DFT results

cadmium metastannate (P2<sub>1</sub>/m, No. 11) by DFT-HSE06 -> volume 15.1 Å³ per atom
ZrTi<sub>3</sub>C<sub>4</sub> (Pm-3m, No. 221) by HISS+SOC -> volume 10.7 Å³ per atom
Zn<sub>3</sub>S<sub>2</sub>Se (P3m1, No. 156), -1.5% (0001) biaxial strain by PET-OMAD-S+D3(BJ) (machine-learned potential) -> volume 19.3 Å³ per atom
MoGeSi (P-62m, No. 189) by optB88-vdW -> volume 15.6 Å³ per atom
Ti<sub>2</sub>VC<sub>2</sub>Si (P-6m2, No. 187) by r²SCAN+D3(BJ)-ATM -> volume 11.3 Å³ per atom
HfZrO4 (P-4m2), 1 + 1 superlattice by rMS-RPBEl -> volume 11.4 Å³ per atom
W<sub>2</sub>MoNi (P4/mmm, No. 123) by revTPSS -> volume 14.2 Å³ per atom
Ag<sub>4</sub>Au<sub>2</sub>TaNbSe<sub>3</sub>S<sub>5</sub> (Pm, No. 6) by r²SCAN+SOC -> volume 27.8 Å³ per atom
Ag<sub>2</sub>CuSbS<sub>4</sub> (I-42m, No. 121) by PET-OMat-S (machine-learned potential) -> volume 22.9 Å³ per atom
perovskite potassium zinc fluoride by DFT-PBEsol -> volume 13.3 Å³ per atom [measured: volume 13.29 Å³/atom (diffraction)]
Cs<sub>2</sub>LaBiTe<sub>4</sub> (P2/m, No. 10) by r²SCAN+D4 -> volume 42.3 Å³ per atom
LaCuZn2Ge (Fmm2) by GAM -> volume 19.8 Å³ per atom
KGaSnS<sub>4</sub> (I-4, No. 82), -1.5% (001) biaxial strain by DFT (LDA) -> volume 25.9 Å³ per atom
Nb<sub>4</sub>As<sub>3</sub>P (C2, No. 5) by DFT (LDA) -> volume 16.4 Å³ per atom
LaRhF6 (R-3) by WC -> volume 17.7 Å³ per atom
BaSiP<sub>2</sub>O<sub>8</sub> (C2/m, No. 12), under 3 GPa by BEEF-vdW -> volume 12.4 Å³ per atom
potassium azide (R-3m, No. 166) by PET-OMat-S+D3(BJ) (machine-learned potential) -> volume 20.3 Å³ per atom [measured: KN3 (I4/mcm): volume 16.62 Å³/atom (diffraction)]
CaMgLuWO6 (Cm) by DFT-HSE06 -> volume 12.2 Å³ per atom
zinc metagermanate (Amm2, No. 38), +2% axial strain in the [010] direction by DFT-PBEsol -> volume 14.3 Å³ per atom
Hf<sub>4</sub>N<sub>3</sub> (I4/mmm, No. 139) by DFT-PBEsol -> volume 13.0 Å³ per atom
SrHfIrAl (F-43m, No. 216) by DFT-PBEsol -> volume 18.8 Å³ per atom
YTeH (C2/m) by rVV10 -> volume 31.3 Å³ per atom
indium vanadate (F-43m, No. 216) by r²SCANh -> volume 26.2 Å³ per atom [measured: InVO4 (Cmcm): volume 13.53 Å³/atom (diffraction)]
InSiTe<sub>2</sub>S (C2, No. 5) by SevenNet-l3i5+D3(BJ) (machine-learned potential) -> volume 27.5 Å³ per atom
calcium gallate (Fd-3m, No. 227) by PET-MAD-S 1.6 (machine-learned potential) -> volume 11.7 Å³ per atom [measured: CaGa2O4 (P21/c): volume 13.29 Å³/atom (diffraction)]
InAl<sub>2</sub>NAs<sub>2</sub> (Imm2, No. 44) by DFT-PBEsol -> volume 19.6 Å³ per atom
CsRbLiRhBr6 (P3m1), +3% biaxial strain in the (11-20) plane by DFT-r2SCAN -> volume 32.7 Å³ per atom
In<sub>7</sub>Sn<sub>2</sub> (P-31m, No. 162), -0.8% (11-20) biaxial strain by DFT-r2SCAN -> volume 26.3 Å³ per atom
MgZr<sub>2</sub>Zn (P4/mmm, No. 123) by DFT-PBEsol -> volume 19.3 Å³ per atom
Mg2SeCl2 (P-3m1) by DFT (LDA) -> volume 20.7 Å³ per atom
Pd<sub>2</sub>PtSn (P4/mmm, No. 123), -3% (001) biaxial strain by vdW-DF2 -> volume 18.3 Å³ per atom
In2S2Te (I41md) by DFT-HSE06 -> volume 32.6 Å³ per atom